BeGeN₂ (space group Pna2₁), (120) surface
functional: r2SCAN
IP: 5.5 eV

AlVTe₂O₈ (space group P2₁/c), (100) surface
functional: r2SCAN+D4
IP: 7.5 eV

SrSnTeO6 (space group P312), (0001) surface
functional: r2SCAN
IP: 4.9 eV

ε-Bi₂O₃, (110) surface
functional: r2SCAN
IP: 5.3 eV

Rb₂Cu₂TiS₄ (space group P4₂/mcm), (001) surface
functional: r2SCAN
IP: 1.7 eV

GeSe (space group Cmc2₁), (100) surface
functional: r2SCAN+rVV10
IP: 4.8 eV
experimental value: GeSe (orthorhombic layered, Pnma): ionisation energy 5.12 eV ((100) face, UPS)

CdZr₄N₆ (space group C2/m), (101̄) surface
functional: PBEsol
IP: 4.4 eV

In₂GeS (space group I4̄2d), (110) surface
functional: r2SCAN
IP: 5.0 eV